Calculated properties

Within r²SCAN, Si₄Ge₃C (P4̄3m) is found to have a density of states within about 0.4 eV of the Fermi level of 0.070 states/eV per atom and an energy of mixing from SiC and SiGe in the F-43m structure of 284.2 meV/atom.

Within HSE, InSbO2 (R-3m) is found to have a lowest optical phonon at the zone centre (negative if imaginary) of 76.50 cm⁻¹.

Within r2SCAN+D3(BJ)-ATM, AuO₂F₆ (P1̄) is found to have a largest spin moment on one atom of 0.342 μB.

NbVO₅ (Pnma) was studied in HISS, where its calculated band gap equals 4.08 eV.

Within MACE-MPA-0 (machine-learned potential), NiAuBi₃ (P2₁/m) (remark: without LO-TO splitting) is found to have a highest zone-center phonon frequency of 174 cm-1.

LuRu₂P₂ (I4/mmm) was studied in SevenNet-0 (machine-learned potential), where its volume equals 15.4 Å³/atom.

Within GGA-PBEsol, CaMg₂H₆ (P4/mmm) (+1.6% biaxial strain parallel to (110)) is found to have a calculated band gap of 2.16 eV.

Within HISS, IrCu₃ (Pmm2) (remark: doubtful) is found to have a mean Fermi velocity of 5.003 10⁵ m/s.

Within CHGNet 0.3.0 (machine-learned potential), Ca₂Co₃Au (R3̄m) (+2% biaxial strain parallel to (101̄0)) is found to have an energy relative to the unstrained cell of 5.102 meV/atom and a mean in-plane stress, positive in tension of 2.167 GPa.

CuAg3Si2Se6 (P1) (at 1.5 GPa) was studied in GGA-PBEsol, where its lowest optical phonon at the zone centre (negative if imaginary) equals 25.55 cm⁻¹.

Cu₂Al₂Te₃Se (C2) was studied in LDA, where its mean electron effective mass equals 0.12 m_e.

Ti₆Zn₂AlIn₃ (I4mm) was studied in r2SCAN+SOC (remark: doubtful: it includes the strain energy of another functional's geometry), where its formation energy equals -0.27 eV/atom.

Within PET-OMAD-S (machine-learned potential), Sn₅GeSiC (Pm) is found to have a volume of 25.8 Å³/atom.

When unstrained Zn2GeO4 (R-3) is measured, the band gap is 4.4 eV (powder, diffuse reflectance). Within HSE, Zn₂GeO₄ (Pbam) (in the Zn₂SiO₄ lattice) is found to have a calculated smallest direct gap of 3.967 eV.

Ag₂AlAsS₄ (P1) (+1.6% biaxial strain parallel to (001)) was studied in PET-MAD-S 1.6 (machine-learned potential), where its energy relative to the unstrained cell equals 1.462 meV/atom and its mean in-plane stress, positive in tension equals 0.558 GPa.

Within GGA-PBEsol, SrCaSn₃O₈ (Cm) is found to have a static dielectric constant of 9.7.

Within r2SCAN+D3(BJ), HfTe2 (P63mc) (at 1.5 GPa) is found to have a lattice constant a of 3.929 Å, a lattice constant c of 13.37 Å, a density of 8.058 g/cm³, a mean distance to the nearest neighbour of 2.865 Å, a shortest distance from Hf to its first shell of neighbours of 2.863 Å and a longest distance from Hf to its first shell of neighbours of 2.871 Å.

Hg3ZnSeTe3 (Pm) was studied in GGA-PBEsol (remark: without LO-TO splitting), where its highest zone-center phonon frequency equals 180 cm-1.

Within r²SCAN, Ba₂Au₂Sn (Immm) is found to have a lattice constant a of 4.836 Å, a lattice constant b of 6.572 Å, a lattice constant c of 9.604 Å, a density of 8.566 g/cm³, a mean distance to the nearest neighbour of 3.119 Å and a shortest distance from Ba to its first shell of neighbours of 3.384 Å.

Within SOGGA, Nb₅VMo₂ (C2) is found to have a density of states within about 0.4 eV of the Fermi level of 1.040 states/eV per atom and an energy of mixing from V3Mo and Nb3Mo in the Immm structure of 23.76 meV/atom.

Within GGA-PBEsol, TaV₂W₃ (Amm2) (in the TaNb₂W₃ lattice) is found to have a calculated band gap of 0.00 eV.

W₅Cu (P4/mmm) was studied in GGA-PBEsol, where its resistivity times mean free path, ρλ (along c) equals 10.43 10⁻¹⁶ Ω m².

Within HSE, SrCdSi (P6₃/mmc) (in the SrZnSi lattice) is found to have a density of states within about 0.2 eV of the Fermi level of 0.183 states/eV per atom.

TiZrSn₂As₂ (P4mm) (in the TiZrSn₂Sb₂ lattice) was studied in GGA-PBEsol (remark: without LO-TO splitting), where its highest zone-center phonon frequency equals 209 cm-1.